DFT results

According to DFT (r2SCAN), SmCuZnAs2 (P3m1) has an energy of formation of -0.82 eV/atom.
According to r2SCAN+rVV10, ordered ScSe0.75S0.25 (100) (Pm-3m) has a surface energy of 0.62 J/m2.
According to r2SCAN+rVV10, AgZn2InS4 (I-4) has an energy of formation of -0.75 eV/atom.
At the hybrid DFT (HSE06) level, Zn4CoFe4Rh3O16 (C2/m) shows a largest atomic moment of 4.05 μB, a magnetisation of 0.00 T and a lead of parallel spins over the best other order of -5 meV per magnetic atom.
At the r2SCAN+U level, Sr2MnCl6 (P21/c) shows a shear modulus of 13 GPa and a Young's modulus of 35 GPa.
According to DFT (r2SCAN), a neutral oxygen monovacancy in CaCu3MnRu3O12 (R-3) (O-rich limit) has a defect formation energy of 3.34 eV.
According to DFT (r2SCAN), D019 Co3Pt has a volume of 12.0 Å³/atom.
At the r2SCAN+rVV10 level, Ga2Se5 (C2) shows an energy of formation of -0.47 eV/atom.
According to DFT (r2SCAN), Ag7Cd4AuSi4S16 (I-4) has an energy of formation of -0.54 eV/atom.
According to DFT (r2SCAN), Mg8RuIr7F48 (R-3) (remark: the magnetic order is undecided) has a largest atomic moment of 1.19 μB, a magnetisation of 0.13 T and a lead of parallel spins over the best other order of 0.0 meV per magnetic atom.
According to band alignment (HSE06, as a correction to r2SCAN+rVV10), PrMnO4 (110) (P2_1/c) (against: Si) (remark: about 0.4 eV less on a face of like energy; 4f levels left out) has a barrier for electrons from silicon by HSE06 at the most stable face of -0.03 eV and a limiting barrier from silicon by HSE06 of -0.03 eV.
At the DFT (r2SCAN) level, the (112) surface of LaCo8Si5 (I4/mcm) shows a surface energy of 2.06 J/m2.
At the DFT (r2SCAN) level, Ta3V7Si6 (P-62m) shows a largest atomic moment of 1.13 μB, a magnetisation of 0.17 T, a size of the spin polarisation at Fermi level of 13 % and a lead of parallel spins over the best other order of 10 meV per magnetic atom.
At the DFT (r2SCAN) level, Sr2Pd2Pt2P3 (114) (I-4m2) shows a work function of 3.76 eV.
According to hybrid DFT (HSE06), ZnBeGe2N4 (I-4) has a theoretical band gap of 3.81 eV.
According to DFT (r2SCAN), Gd3Ta12SbO36 (Cm) has a volume of 12.7 Å³/atom.
According to r2SCAN+U, In2V2O7 (Pnma) has a density of 6.15 g/cm³ and an energy above competing phases of 45 meV/atom.
At the HSE06 with spin-orbit coupling level, hexagonal GeSb4Te7 (P-3m1) shows a theoretical band gap of 0.09 eV. Measurements on GeSb4Te7 (amorphous) find an optical gap of 0.5 eV (film, optical transmission).
At the DFT (r2SCAN) level, CaGe3O4 (P-62c) shows an energy of formation of -1.78 eV/atom.
According to r2SCAN+rVV10, CuHgInTe3 (310) (C222_1) has a surface energy of 0.40 J/m2.
At the DFT (r2SCAN) level, Ba5Bi3O11 (Amm2) shows an energy of formation of -2.10 eV/atom.
At the DFT (r2SCAN) level, Ta2V3Os (10-17) (R-3m) shows a surface energy of 3.56 J/m2.
At the DFT (PBEsol) level, V5GeSi2 (I4/mcm) shows a bulk modulus of 198 GPa.
According to DFT (r2SCAN), YMn2Ge2 (I4/mmm) has a largest atomic moment of 3.54 μB, a magnetisation of 0.00 T, a size of the spin polarisation at Fermi level of 0.00 % and a lead of parallel spins over the best other order of -52 meV per magnetic atom. As measured, YMn2Ge2 (I4/mmm) has an ordered moment of 2.23 μB (for Mn, 2 K, neutron powder diffraction).